According to r²SCAN, rhombohedral Sr3WO6 (tristrontium tungstate) (R-3) has a computed Eg of 3.56 eV.
At the rev-vdW-DF2 level, tetragonal LiOH (anhydrous lithium hydroxide) (P4/nmm) shows a mass per unit volume of 1.47 g/cm^3 and an energy relative to competing phases of -64 meV atom⁻¹. In experiments on it, the density is 1430 kg/m³, or 1.43 g/cm³.
According to r2SCAN+rVV10, Se4S4 (P2/c) has a mass per unit volume of 3.30 g/cm^3, an energy relative to competing phases of 24 meV atom⁻¹ and a cohesive energy (E_coh) of 2.87 eV/atom. When Se4S4 (phase not stated) is measured, the density is 3.056 g/cm³ (273 K).
At the PBE0 level, vaterite LuBO3 (C2/c) shows a computed smallest direct band-gap energy Eg,dir of 8.20 eV, a mass per unit volume of 7.41 g/cm^3 and an energy relative to competing phases of -55 meV atom⁻¹. When LuBO3 (phase not stated) is measured, the density is 6.9 g/cm³.
At the r2SCAN+U level, orthorhombic praseodymium cobaltate (remark: 4f levels left out) shows a computed Eg of 1.71 eV.
At the r²SCAN level, NaO2 (Pnnm) shows a largest atomic magnetic moment of 0.31 μB, a spontaneous magnetization of 0.00 T and an E(lowest non-FM order) − E(FM) of -9 meV per magnetic atom.
At the r²SCAN level, rhombohedral F6FePd (R-3) (remark: the magnetic order is undecided) shows a net magnetic moment μ of 0.00 μB per atom.
According to r²SCAN, orthorhombic TiOF (titanium(III) oxyfluoride) (Pmmn) has a mass per unit volume of 3.98 g/cm^3, a cohesive energy (E_coh) of 6.11 eV/atom and an electronic DOS g(EF) of 0.14 per eV per atom. In experiments on TiOF (rutile, P42/mnm), the density is 4.22 g/cm³ (X-ray density, X-ray cell).
At the r²SCAN level, trigonal Li2Mg6Tm (P-31m) shows a mass per unit volume of 2.64 g/cm^3 and an electronic DOS g(EF) of 0.46 per eV per atom.
At the PET-OMATPES scaled to r2SCAN+rVV10, in a cluster expansion on structures that the potential relaxed and DFT didn't level, orthorhombic Cu2O3Zn (F222) (pair: Cu Zn) shows an order–disorder Tc (MLIP cluster expansion, rescaled to DFT) of 3692 K, a fractional antisite occupancy at 1000 K from a cluster expansion fitted to a machine-learning interatomic potential and scaled to DFT of 0.8 % and an ordering energy from an MLIP-based cluster expansion, scaled to DFT of 103 meV atom⁻¹.
According to r2SCAN+U, tetragonal CuF6K2Mn (P4/mmm) has a net magnetic moment μ of 0.40 μB per atom.
At the diffusion Monte Carlo on cohesion (with LDA's fixed nodes, against r2SCAN) level, rhombohedral NaHF2 (sodium acid fluoride) (R-3m) shows a change in cohesive energy on going from DFT to diffusion QMC of 0.03 eV/atom.
According to PBE, wurtzite cadmium monosulfide (P63mc) has a ΔEf of -0.66 eV/atom. When CdS (P63mc) is measured, the formation enthalpy is -162 kJ/mol (α (hexagonal), 298 K).
According to r2SCAN+rVV10, triclinic Cl3HO3S2 (P1) has a volume of 19.2 Å3/atom.
At the PBE level, rhombohedral CePt5Sb (R-3) shows a largest atomic magnetic moment of 0.44 μB, a spontaneous magnetization of 0.00 T, an absolute value of the spin polarization at EF of 0.0 % and an E(lowest non-FM order) − E(FM) of -3 meV per magnetic atom.
At the r2SCAN+rVV10 level, tetragonal TiZn (P4/mmm) shows a ΔEf of -0.27 eV/atom.
According to PBE, tetragonal Cu2DyGe2 (I4/mmm) has a volume of 17.0 Å3/atom.
According to r²SCAN, ScCrB3 (Cmcm) (no spin) has a compression modulus of 235 GPa.
According to r²SCAN, W3As2O12 (P31m) has a mass per unit volume of 5.67 g/cm^3, an energy relative to competing phases of 20 meV atom⁻¹ and a cohesive energy (E_coh) of 5.73 eV/atom.
At the r2SCAN+U level, orthorhombic Ni4O9Ta2 (Pbcn) (remark: the magnetic order is undecided) shows a largest atomic magnetic moment of 1.68 μB, a spontaneous magnetization of 0.00 T and an E(lowest non-FM order) − E(FM) of -13 meV per magnetic atom.
At the r2SCAN+U level, tetragonal Co2KLuO5 (P4/mmm) shows a mass per unit volume of 6.40 g/cm^3 and an energy relative to competing phases of 61 meV atom⁻¹.
According to r2SCAN+rVV10, B2 ZnZr has a net magnetic moment μ of 0.00 μB per atom.
According to PBE, CrPtAu (P4mm) has a net magnetic moment μ of 0.00 μB per atom.
At the r²SCAN level, tetragonal Pb13Pd2Tl2 (I4/m) shows a mass per unit volume of 11.15 g/cm^3, an energy relative to competing phases of 52 meV atom⁻¹, a cohesive energy (E_coh) of 2.92 eV/atom and an electronic DOS g(EF) of 0.48 per eV per atom.
According to r²SCAN, CaMnGe (P4/nmm) has a largest atomic magnetic moment of 3.91 μB, a spontaneous magnetization of 0.00 T and an E(lowest non-FM order) − E(FM) of -322 meV per magnetic atom. Measurements on it find an ordered moment of 3.34 μB (powder, for Mn, neutron diffraction).
According to r2SCAN+U+rVV10, monoclinic Cl7CoMgW (C2/m) has a mass per unit volume of 3.77 g/cm^3 and an energy relative to competing phases of 18 meV atom⁻¹.
According to r2SCAN+rVV10, Na2ZnCl4 (I-42d) has a mass per unit volume of 2.42 g/cm^3 and a cohesive energy (E_coh) of 3.14 eV/atom.
At the r²SCAN level, hexagonal C2LiSc2Ta (P63/mmc) (nonmagnetic calculation) shows a compression modulus of 73 GPa.
At the r²SCAN level, Mg2Co3Si (R-3m) shows a mass per unit volume of 5.30 g/cm^3, an energy relative to competing phases of -27 meV atom⁻¹, a cohesive energy (E_coh) of 3.91 eV/atom and an electronic DOS g(EF) of 0.56 per eV per atom.
According to HSE06, Mn2OCl2 (Fdd2) has a ΔEf of -1.68 eV/atom.
At the r²SCAN level, rhombohedral As2LuSc (R-3m) shows a volume of 21.7 Å3/atom.
According to PBE, tetragonal CsLiMnP2 (I-4m2) has a largest atomic magnetic moment of 2.91 μB, a spontaneous magnetization of 0.00 T, an absolute value of the spin polarization at EF of 0.0 % and an E(lowest non-FM order) − E(FM) of -0.5 meV per magnetic atom.